First-principles data

Compound & Symmetry & System & Theory & Remark & Result & experiment \\
\hline
CNTi2 & Cmmm & - & PBEsol & - & DOS within ~0.4 eV of EF 0.307 states/eV per atom & - \\
Au2La & Imma & - & PBE+D3(BJ) & - & DOS within ~0.4 eV of EF 0.696 states/eV per atom & - \\
NiCr2O4 & Fd-3m & +1.5% biaxial strain in the (001) plane & PBEsol & - & DOS within ~0.4 eV of EF 0.507 states/eV per atom; spin polarization near the Fermi level 97.57 %; max. atomic spin moment ms 2.645 μB; elastic strain energy 1.990 meV atom⁻¹; mean in-plane normal stress in the tension-positive convention 2.549 GPa & unstrained NiCr2O4 (Fddd): ordered moment 1.83 μB (for Ni, 2 K, neutron powder diffraction) \\
Hf3ScSi8Ti4 & Pm & - & WC & doubtful: the average over energy may be far from the value at the Fermi level itself, and can even change the other way & DOS within ~0.4 eV of EF 0.397 states/eV per atom & - \\
Ge3Mn5 & P63/mcm & - & AM05 & - & DOS within ~0.4 eV of EF 0.729 states/eV per atom; spin polarization near the Fermi level -18.37 %; max. atomic spin moment ms 3.066 μB & ordered moment 2.6 μB (hexagonal D8_8 Mn5Si3-type, for Mn, magnetometry) \\
Ta2MoReS8 & Cm & +2.4% biaxial strain in the (100) plane & PBE+D3(BJ) & doubtful & DOS within ~0.4 eV of EF 0.238 states/eV per atom & - \\
Si2TiW & Pm & under uniaxial strain of +1.6% in the [100] direction, other dimensions fixed & PBE & - & DOS within ~0.4 eV of EF 0.565 states/eV per atom & - \\
Al10CoTa & R-3 & biaxial ε∥ = -2.4%, (0001) plane & PBEsol & - & DOS within ~0.4 eV of EF 0.356 states/eV per atom; elastic strain energy 12.59 meV atom⁻¹; mean in-plane normal stress in the tension-positive convention -5.691 GPa & - \\
Ba3O8Ti3 & C2/m & +2% strain applied along the [100] axis & r2SCAN & - & DOS within ~0.4 eV of EF 0.248 states/eV per atom; spin polarization near the Fermi level 64.71 %; max. atomic spin moment ms 0.586 μB & - \\
ordered SnSe1.25Te0.75 & P3m1 & - & LDA & - & DOS within ~0.4 eV of EF 0.461 states/eV per atom & - \\
TaMo3S6Se2 & Pm & +2% biaxial strain in the (001) plane & PBE+D3(BJ) & doubtful & DOS within ~0.4 eV of EF 0.243 states/eV per atom & - \\
WMoC & Pna21 & - & r2SCAN & - & DOS within ~0.4 eV of EF 0.494 states/eV per atom & - \\